Simulation summary

DFT-r2SCAN run on tetragonal Y2FeAl4Ge2 in I4/mmm, No. 139 finished: formation energy per atom = -0.6 eV atom⁻¹
r2SCAN+rVV10 run on tetragonal EuHgBi2 in I4/mmm, No. 139 finished: formation energy per atom = -0.6 eV atom⁻¹
r2SCAN+D4 run on cubic silicon tetrafluoride in I-43m, No. 217 finished: volume per atom = 15 A^3/atom [measured: volume 15.83 Å³/atom (diffraction)]
DFT-PBE run on TaVOs4Ga2 in P4/mmm finished: calculated density = 16.14 g/cc, decomposition energy (negative if stable) = 7 meV atom⁻¹, cohesive energy per atom = 6.79 eV atom⁻¹, electronic density of states at the Fermi level N(EF) = 0.15 per eV per atom
r2SCAN+D4 run on rhombohedral (PH3S)(PH3Se) in R3m, No. 160 finished: calculated density = 2.16 g/cc, decomposition energy (negative if stable) = -19 meV atom⁻¹
r2SCAN+rVV10 run on monoclinic holmium(III) sulfide in C2/m, No. 12 finished: volume per atom = 25 A^3/atom
DFT-PBE run on tetragonal Np2Pt2In in P4/mbm, No. 127 finished: formation energy per atom = -0.5 eV atom⁻¹
DFT-r2SCAN run on hexagonal PdPtSi in P-62m, No. 189 finished: volume per atom = 14 A^3/atom
DFT-r2SCAN run on trigonal MnAs2O6 in P-31m, No. 162 finished: calculated density = 5.32 g/cc, decomposition energy (negative if stable) = -14 meV atom⁻¹, cohesive energy per atom = 4.42 eV atom⁻¹
r2SCAN+U+rVV10 run on monoclinic Bi2MnGaO6 in Cm, No. 8 finished: formation energy per atom = -1.7 eV atom⁻¹
DFT-r2SCAN run on ZrWC2 in Pnma finished: formation energy per atom = -0.5 eV atom⁻¹
DFT-r2SCAN run on monoclinic AlTiBO5 in P2_1, No. 4 finished: volume per atom = 9 A^3/atom
r2SCAN+U run on rhombohedral BiFeF6 in R-3, No. 148 finished: calculated density = 5.18 g/cc
DFT-PBE run on tetragonal strontium chromate in I4_1/amd, No. 141 finished: net magnetic moment μ = 0.0 μB per atom
DFT-r2SCAN run on trigonal manganese(II) bromide in P-31m, No. 162 finished: volume per atom = 26 A^3/atom
r2SCAN+U+V (U and V by linear response) run on triclinic Co3F8 in P-1, No. 2, element: Co finished: r2SCAN+U+V max. site moment = 3.13 Bohr magnetons
DFT-r2SCAN run on orthorhombic Pd(BF4)F in Cmcm, No. 63 finished: net magnetic moment μ = 0.0 μB per atom
DFT-r2SCAN run on monoclinic RuOsTe4 in P2/m, No. 10 finished: volume per atom = 23 A^3/atom
DFT-r2SCAN run on cubic Li2RhIn in F-43m, No. 216 finished: calculated density = 6.26 g/cc, cohesive energy per atom = 3.16 eV atom⁻¹, electronic density of states at the Fermi level N(EF) = 0.33 per eV per atom
r2SCAN+rVV10 run on KHSO4 in P21/m finished: net magnetic moment μ = 0.0 μB per atom
DFT-PBE run on orthorhombic potassium metaphosphate in Pnma, No. 62 finished: calculated direct band gap = 4.83 eV
DFT-HSE06 run on triclinic KIOF4 in P1, No. 1 finished: calculated energy gap = 6.6 eV
r2SCAN+rVV10 run on Na2Zn(SeO4)2·2H2O in P-1 finished: net magnetic moment μ = 0.0 μB per atom
the RPA on formation and cohesion (on PBEsol's orbitals) run on chalcopyrite-type CuPN2 finished: energy of formation from the elements within the RPA = -0.16 eV atom⁻¹, RPA cohesive energy = 4.22 eV atom⁻¹
DFT-r2SCAN run on tetragonal Na2BaVTe4 in P-42_1c, No. 114 finished: maximum magnetic moment on an individual atom = 1.30 Bohr magnetons, magnetisation μ0M = 0.04 T, magnitude of the spin polarisation P at the Fermi energy = 100 %, energy gain of the FM state over the most stable alternative spin configuration = 5 meV per magnetic atom
DFT-r2SCAN run on monoclinic Li2MgSnS4 in P2_1/c, No. 14 finished: calculated density = 2.57 g/cc, decomposition energy (negative if stable) = 28 meV atom⁻¹, cohesive energy per atom = 3.69 eV atom⁻¹
DFT-PBE run on trigonal Co3Al2Si in P-3m1, No. 164 finished: volume per atom = 11 A^3/atom
r2SCAN+U+rVV10 run on tetragonal W2Cl7 in P4_2/mmc, No. 131 finished: formation energy per atom = -1.0 eV atom⁻¹
DFT-r2SCAN run on cubic LaMn4As12 in Im-3, No. 204 finished: maximum magnetic moment on an individual atom = 3.07 Bohr magnetons, magnetisation μ0M = 0.00 T, magnitude of the spin polarisation P at the Fermi energy = 0.0 %, energy gain of the FM state over the most stable alternative spin configuration = -72 meV per magnetic atom
DFT-r2SCAN run on orthorhombic Hf3Ni2Os3B2 in Pmma, No. 51 finished: net magnetic moment μ = 0.0 μB per atom
DFT-PBE run on berlinite-type boron phosphate finished: formation energy per atom = -2.2 eV atom⁻¹
r2SCAN+rVV10 run on hexagonal Pd2HgSb2 in P6_3/mmc, No. 194 finished: bulk elastic modulus = 101 GPa